Computed values

## trigonal ordered K0.5Na0.5AgSe in P-3m1
HSE06 results
calculated band gap: 0.99 eV

## MgMnInS4 in Imma
HSE06 results
calculated band gap: 0.00 eV

## trigonal Na2Li2OsO6 in P-31m
HSE06 results
calculated band gap: 2.49 eV

## monoclinic SnTaS4 in C2/m
r²SCAN+rVV10 results
calculated band gap: 0.00 eV

## trigonal NaCaLaCl6 in P-31c
HSE06 results
calculated band gap: 6.16 eV

## orthorhombic Ca8InAl2 in Immm
r2SCAN results
calculated band gap: 0.00 eV

## trigonal ZnIn2Se4 in P3m1
HSE06 results
calculated band gap: 0.70 eV
expt.: ZnIn2Se4 (thiogallate, I-4): band gap 1.74 eV (300 K, indirect, optical)

## tetragonal Y2RuAu in P4/mmm
r2SCAN results
calculated band gap: 0.00 eV

## Sr2BN2Cl in Pnma
HSE06 results
calculated band gap: 3.89 eV

## Y3MnInS7 in P63
HSE06 results
calculated band gap: 2.92 eV

## orthorhombic Ba2PaO3N in Immm
HSE06 results
calculated band gap: 2.94 eV

## orthorhombic GeAs2Te4 in Pnma
r²SCAN+rVV10 results
calculated band gap: 0.66 eV

## monoclinic TiTa2NbC4 in P2/m
r2SCAN results
calculated band gap: 0.00 eV

## LaNi2GeP in P4/nmm
HSE06 results
calculated band gap: 0.00 eV

## monoclinic CuMnGaSe3 in Cm
HSE06 results
calculated band gap: 1.43 eV

## hexagonal La3RhSn5 in P-62m
r2SCAN results
calculated band gap: 0.00 eV

## C29H32N4O4 in I-4
HSE06 results
calculated band gap: 4.15 eV

## PdAu6Al2 in C2/m
HSE06 results
calculated band gap: 0.00 eV

## RbEu(NH2)3 in C2/c
HSE06 results
calculated band gap: 0.55 eV

## orthorhombic Cu3MgO4 in Pmm2
HSE06 results
calculated band gap: 2.50 eV

## Na2HgCdF8 in P-1
HSE06 results
calculated band gap: 0.49 eV

## triclinic C13H13Cl3CuN4O2 in P-1
r²SCAN+rVV10 results
calculated band gap: 1.58 eV

## monoclinic NaAsS2 in P21/c
HSE06 results
calculated band gap: 2.02 eV
expt.: band gap 2.23 eV

## tetragonal SrCdPF in P4/nmm
HSE06 results
calculated band gap: 2.01 eV

## Ca(PF6)2 in P-4m2
r²SCAN+rVV10 results
calculated band gap: 8.76 eV

## monoclinic MgMn6O12 in Cc
r²SCAN+U results
calculated band gap: 1.64 eV

## Cs2(SH)I in P21/m
HSE06 results
calculated band gap: 4.54 eV

## trigonal Ca2Pd6Sn in P-3m1
HSE06 results
calculated band gap: 0.00 eV

## tetragonal ScPt5As in P4/mmm
r2SCAN results
calculated band gap: 0.00 eV

## Cu2MgF8 in P21/c
HSE06 results
calculated band gap: 3.40 eV

## monoclinic Se in C2/c
HSE06 results
calculated band gap: 0.99 eV
expt.: Se (trigonal): band gap 1.8 eV (300 K, direct)

## monoclinic MgFe2Br8 in C2/m
HSE06 results
calculated band gap: 2.82 eV